PtIr2(NH3)10Cl10 (C2/m): theory against experiment

### Volume
| source | value | notes |
|---|---|---|
| r2SCAN+D4 | 10.86 Å³/atom | calculated |
| r2SCAN+rVV10 | 10.7 Å³/atom | calculated |
| experiment | 11.07 Å³/atom | 294 K, diffraction |